First-principles data

| formula | symmetry | theory | volume [Å³ per atom] | experiment |
|---|---|---|---|---|
| RbSn | I4_1/acd | r²SCAN | 42 | volume 41.50 Å³/atom (295 K, diffraction) |